β-bismuth(I) iodide, under biaxial strain of +3% in the (001) plane by PBE+D3(BJ) → effective mass of electrons 0.15 m₀ [experiment: BiI (C2/m): electron mass = 0.15 m_e (2.6e+18 carriers per cm³, in the basal plane, Shubnikov-de Haas cyclotron mass)]
trigonal ordered GaTe0.25Se0.5S0.25 [P3m1], 12% unlike-species pairs, P3m1 ordering by LDA (remark: doubtful: the gap is so narrow that the bands may be inverted) → effective mass of electrons 0.09 m₀
trigonal LaLuO3 (lanthanum lutetium oxide) [P3m1] by GGA-PBEsol → effective mass of electrons 1.10 m₀
InSbSeTe2, sheet by GGA-PBEsol (remark: doubtful) → effective mass of electrons 0.26 m₀
orthorhombic ordered Sn0.5Ge0.25Si0.25O2 [Cmmm], -0.75% strain applied along the [010] axis by GGA-PBEsol (remark: doubtful: the differences between the cells may be largely numerical noise or rounding) → effective mass of electrons 0.23 m₀
orthorhombic LiScBr4 [Cmmm] by PBE+D3(BJ) (remark: doubtful) → effective mass of electrons 1.52 m₀
hexagonal SnBeS2 [P-6m2] by rVV10 → effective mass of electrons 0.99 m₀
tetragonal LaPbAlTiO6 [P4/nmm] by GGA-PBEsol (remark: doubtful) → effective mass of electrons 0.59 m₀
rhombohedral Ge2SnN4 [R3m] by GGA-PBEsol → effective mass of electrons 0.15 m₀
HfO2 [Pnma] by GGA-PBEsol → effective mass of electrons 0.71 m₀
cubic CeOSe [F-43m] by r²SCAN+D3(BJ) (remark: doubtful) → effective mass of electrons 3.70 m₀
monoclinic In4Al2As5Sb [Cm] by SCAN → effective mass of electrons 0.04 m₀
hexagonal RbNiCl3 (rubidium nickel trichloride) [P63/mmc] by r²SCAN (remark: doubtful) → effective mass of electrons 5.19 m₀
Si6GeC5 [P31m], +3% uniaxial strain along [11-20], other dimensions held by r²SCAN → effective mass of electrons 0.32 m₀
rhombohedral InGaO3 [R32], under biaxial strain of -2.4% in the (0001) plane by RPBE → effective mass of electrons 0.16 m₀
monoclinic ordered Sc0.375In0.25Al0.375N [Cm] by SCAN (remark: doubtful) → effective mass of electrons 1.33 m₀
Ba2BiTaO6 [C2/m] by GGA-PBEsol → effective mass of electrons 0.47 m₀
trigonal ordered CuGa0.5Al0.5O2 [P-3m1], under biaxial strain of +1% in the (0001) plane by GGA-PBEsol → effective mass of electrons 0.54 m₀
ZnBi2Te4, sheet by GGA-PBEsol → effective mass of electrons 0.22 m₀
Cs3Rb2Br2I3 [I4/mmm] by GGA-PBEsol → effective mass of electrons 0.35 m₀
beta-plumbous fluoride, under biaxial strain of -1.2% in the (001) plane by vdW-DF → effective mass of electrons 0.64 m₀
orthorhombic KLaTi2O6 [Amm2], [001], [100] shear strain component = +3.6% by GGA-PBE → effective mass of electrons 1.03 m₀
orthorhombic LiGaO2 (lithium metagallate) [Pna21], under biaxial strain of +0.5% in the (010) plane by GGA-PBE → effective mass of electrons 0.40 m₀
trigonal HfZrGeO6 [P3m1] by GGA-PBEsol (remark: doubtful) → effective mass of electrons 1.09 m₀
orthorhombic ordered Mg0.25Cd0.375Hg0.375Te [P222] by GLLB-SC → effective mass of electrons 0.08 m₀
monoclinic ScGaO3 [Cm] by r²SCAN → effective mass of electrons 0.47 m₀
monoclinic GaAl2PAs2 [Cm], under biaxial strain of -2.25% in the (001) plane by GGA-PBE → effective mass of electrons 0.35 m₀
HfWO5 [I4mm], on the lattice of TiWO5 by GGA-PBE → effective mass of electrons 0.43 m₀
alpha-disodium disulfide, under biaxial strain of +0.8% in the (0001) plane by PBE+D3(BJ) → effective mass of electrons 0.38 m₀
tetragonal ordered Hf0.75Zr0.25Se2 [P-4m2] by LAK → effective mass of electrons 0.47 m₀
monoclinic ordered Cs1.5K0.5AgSb [Pm] by GGA-PBE → effective mass of electrons 0.27 m₀
tetragonal ordered PbZr0.5Ti0.5O3 [P4/mmm] by GGA-PBEsol → effective mass of electrons 0.27 m₀